DFT results

Calculations on the (001) surface of Sr2Ag (Pnma) (11.1 Å film) with DFT (PBEsol) yield a density of states within about 0.2 eV of the Fermi level of 0.666 states/eV per atom. With hybrid DFT (HSE06), we obtain for a two-dimensional crystal of GeI2 (germanium diiodide) (R-3m, rhombohedral) (layer count 3) an ionization potential of 6.20 eV. Calculations on the (100) surface of NbPd7 (I4/mmm) (9.8 Å film) with DFT (PBEsol) yield a work function of 4.90 eV. Experiment gives Sr2MnO3Cl (P4/nmm) a volume of 15.54 Å³/atom (diffraction). Calculations on Sr2MnO3Cl (P4/nmm, tetragonal) with DFT (r2SCAN) yield a volume of 15.7 Å³/atom.